DFT results

r²SCAN predicts that tetragonal VSrHO2 (space group #123) has a Δa/a0 in percent at a ΔV/V0 of 1% of 0.25 and a percent change in lattice parameter c per 1% change in volume of 0.50.
r2SCAN+U gives monoclinic Cr3NaO8 (space group #12) a 1D u_rms(Na) at 0 K of 0.072 angstrom, a 1D u_rms(Cr) at 0 K of 0.040 angstrom and a 1D u_rms(O) at 0 K of 0.063 angstrom.
r²SCAN gives ZrP2S6 (space group P42/m) (at 600 K) a median mean free path Λ of thermal energy carriers of 18 nm, a median group velocity of heat-carrying phonons of 2.3 km/s and a median τph (heat carriers) of 7.3 ps.
HSE06 + SOC gives holes in the valence band of β-K2SO4 (remark: The holes are so heavy that they may hop rather than move in bands, which the calculation assumes) a S at carrier concentration 1e+18 cm⁻³ and T = 300 K of 739 μV K⁻¹, a S at carrier concentration 1e+19 cm⁻³ and T = 300 K of 541 μV K⁻¹, a S at carrier concentration 1e+20 cm⁻³ and T = 300 K of 346 μV K⁻¹ and a S at carrier concentration 1e+21 cm⁻³ and T = 300 K of 172 μV K⁻¹.
r²SCAN gives PbO (space group Pmn21) a n (E ∥ a) of 2.674, a nb of 2.437 and an index of refraction for c-polarized light of 2.607. When PbO (P4/nmm) is measured, the refractive index is 2.535 (at 671 nm, along c). When PbO (litharge, P4/nmm) is measured, the refractive index is 2.665 (at 671 nm, in the basal plane, lithium line).
r2SCAN+rVV10 gives tetragonal Zn2HgMgSe4 (space group #121) (T/K = 300) a frequency at 50% cumulative lattice thermal conductivity for 100 nm grains of 56 cm⁻¹ and a frequency at 90% cumulative lattice thermal conductivity for 100 nm grains of 113 cm⁻¹.
r2SCAN+U gives norrishite (Mn2LiKSi4O12) (remark: without LO-TO splitting) a highest phonon wavenumber at q = 0 (without LO–TO splitting) of 1123 cm⁻¹.
r²SCAN predicts that Ba2MoO3F4 (space group Cc) has a 1D u_rms(Ba) at 298 K of 0.098 angstrom, a 1D u_rms(Mo) at 298 K of 0.080 angstrom, a 1D u_rms(O) at 298 K of 0.113 angstrom and a 1D u_rms(F) at 298 K of 0.124 angstrom.